Simulation summary

W (Im-3m)
functional: r2SCAN
density of electronic states g(E) within roughly 0.2 eV on either side of the Fermi level: 0.391 states/eV per atom
mean Fermi speed: 8.580 10⁵ m/s
free-carrier plasma energy averaged over all directions: 7.449 eV
ρ0λ averaged over transport directions: 9.009 10⁻¹⁶ Ω m²
measured: plasma energy = 6.41 eV (Drude fit by eye to infrared optical constants); W (Im-3m): product of resistivity and mean free path = 10.1 10⁻¹⁶ Ω m² (film, by Fuchs' model, Fuchs-Sondheimer fit of resistivity against thickness)

ZrVC (R3m, No. 160), cell parameters taken from ZrTiC
functional: revPBE
density of electronic states g(E) within roughly 0.2 eV on either side of the Fermi level: 0.924 states/eV per atom
mean Fermi speed: 2.696 10⁵ m/s

Mo2TaWN2 (P4mm, No. 99)
functional: PBEsol
density of electronic states g(E) within roughly 0.2 eV on either side of the Fermi level: 0.347 states/eV per atom
isotropic shear modulus μ (Hill approximation): 167.3 GPa
VRH Young's modulus: 430.8 GPa
elastic stiffness c11: 563.3 GPa
elastic stiffness c12: 270.9 GPa
elastic stiffness c13: 211.0 GPa

TiN, pressurized to 10 GPa
functional: PBE
density of electronic states g(E) within roughly 0.2 eV on either side of the Fermi level: 0.408 states/eV per atom
mean Fermi speed: 7.228 10⁵ m/s

Hf (Im-3m)
functional: optB86b-vdW
density of electronic states g(E) within roughly 0.2 eV on either side of the Fermi level: 1.804 states/eV per atom
mean Fermi speed: 4.018 10⁵ m/s
free-carrier plasma energy averaged over all directions: 6.616 eV
ρ0λ averaged over transport directions: 5.322 10⁻¹⁶ Ω m²
energy with respect to the hexagonal close-packed structure: 173.2 meV atom⁻¹

PtCu2 (P-3m1)
functional: LDA
density of electronic states g(E) within roughly 0.2 eV on either side of the Fermi level: 0.347 states/eV per atom
mean Fermi speed: 8.472 10⁵ m/s

Pt2Ga3 (P-3m1, No. 164)
functional: PBE+SOC
density of electronic states g(E) within roughly 0.2 eV on either side of the Fermi level: 0.217 states/eV per atom

TiMo2CN2 (P-6m2)
functional: PBE
density of electronic states g(E) within roughly 0.2 eV on either side of the Fermi level: 0.362 states/eV per atom

HfNi2Ga (Fm-3m, No. 225)
functional: r2SCAN+rVV10
density of electronic states g(E) within roughly 0.2 eV on either side of the Fermi level: 0.663 states/eV per atom
mean Fermi speed: 3.731 10⁵ m/s

Heusler ScCu2Al
functional: PBEsol
density of electronic states g(E) within roughly 0.2 eV on either side of the Fermi level: 0.391 states/eV per atom
mean Fermi speed: 5.618 10⁵ m/s
isotropic shear modulus μ (Hill approximation): 53.15 GPa
VRH Young's modulus: 138.7 GPa
elastic stiffness c11: 162.9 GPa
elastic stiffness c12: 95.78 GPa

Pt (Fm-3m), +1.2% shear strain between [110] and [001]
functional: PBE
density of electronic states g(E) within roughly 0.2 eV on either side of the Fermi level: 1.775 states/eV per atom
mean Fermi speed: 4.288 10⁵ m/s
free-carrier plasma energy averaged over all directions: 8.878 eV
ρ0λ averaged over transport directions: 3.498 10⁻¹⁶ Ω m²
measured: unstrained Pt (Fm-3m): plasma energy = 5.15 eV (Drude fit by eye to infrared optical constants)

Sc3InN (Pm-3m, No. 221), cell parameters taken from La3InN
functional: AM05
density of electronic states g(E) within roughly 0.2 eV on either side of the Fermi level: 0.795 states/eV per atom